{"formula": "NaH", "sg": "No. 225", "observed": "volume = 14.53 Å³/atom (diffraction)", "xc": "CHGNet 0.3.0 (machine-learned potential)", "cell volume per atom [Å³/atom]": 14}
{"formula": "TiAgF6", "sg": "No. 2", "xc": "N12-SX", "calculated energy gap between occupied and unoccupied states [eV]": 2.560, "max. atomic spin moment ms [μB]": 0.727}
{"formula": "CrIr3", "sg": "Pm-3m", "case": "Ni substituting for Ir, 16.7% Ni", "xc": "vdW-DF-C09", "density of states N(E) averaged over approximately EF ± 0.4 eV [states/eV per atom]": 0.996, "spin polarisation near the Fermi level [%]": 37.42, "net spin magnetic moment per cell [μB]": 2.404, "max. atomic spin moment ms [μB]": 1.588}
{"formula": "LiCd2AlSe4", "sg": "No. 82", "case": "gallium at the aluminum position, site fraction 1/5", "xc": "DFT (r2SCAN)", "substitution energy [eV]": 0.8}
{"formula": "TiIrCo2", "sg": "P4/mmm", "case": "Zr substituting for Ti, 1 in 8", "xc": "hybrid DFT (HSE06)", "substitution energy [eV]": 0.4}
{"formula": "PbSn4S5", "sg": "No. 79", "case": "(100) facet, slab thickness = 13.7 Å", "xc": "r2SCAN+SOC", "remark": "doubtful: it includes the strain energy of another functional's geometry", "surface energy σ [J/m²]": 0.1}
{"formula": "TaSnSSe3", "sg": "Pm", "case": "sheet, 1 layer", "xc": "HSE06+D3(BJ)", "remark": "doubtful: it includes the strain energy of another functional's geometry", "ΔEf [eV/atom]": -0.5}
{"formula": "PdNi6", "sg": "No. 166", "case": "(11-20) facet, slab thickness = 5.0 Å", "xc": "MACE-MPA-0 (machine-learned potential)", "surface energy σ [J/m²]": 2.2}
{"formula": "Zr3MoAl2N2", "sg": "No. 156", "case": "(11-20) facet, slab thickness = 7.9 Å", "xc": "DFT-PBEsol", "density of states N(E) averaged over approximately EF ± 0.2 eV [states/eV per atom]": 0.581}
{"formula": "CsYbS2", "sg": "No. 166", "xc": "HSE12s", "remark": "4f levels left out", "calculated energy gap [eV]": 3.0}
{"formula": "Pd4Au3", "case": "(001) surface slab, roughly 10 Å in thickness, a {110} face of the cubic parent, outermost palladium substituted with nickel", "xc": "DFT-PBEsol", "WF [eV]": 4.5}
{"formula": "YCu4Ga", "sg": "No. 65", "case": "neutral gallium on the copper site (8-fold site), supercell size: 36 atoms", "xc": "DFT (r2SCAN)", "density of states N(E) averaged over approximately EF ± 0.4 eV [states/eV per atom]": 0.447}
{"formula": "HgIn2PbCl4", "sg": "C2/m", "case": "(010) surface, 6.5 Å film", "xc": "PET-OMat-S (machine-learned potential)", "surface energy σ [J/m²]": 0.2}
{"formula": "La2RuNi3As4", "sg": "C222", "case": "Ga substituting for As (site 2 of 3), 1 in 12", "xc": "DFT (r2SCAN)", "substitution energy [eV]": 0.4}
{"formula": "Ag4CuAuN2Te8", "sg": "P-4", "xc": "vdW-DF3-opt1", "remark": "doubtful: the cell and its end members may not have kept one structure", "mixing energy relative to Ag2CuNTe4 and Ag2AuNTe4 in the P-421m structure [meV per atom]": -0.494}
{"formula": "Nb4GaC2P", "sg": "No. 187", "case": "(11-20) facet, slab thickness = 4.8 Å", "xc": "optB88-vdW", "density of states N(E) averaged over approximately EF ± 0.2 eV [states/eV per atom]": 0.629}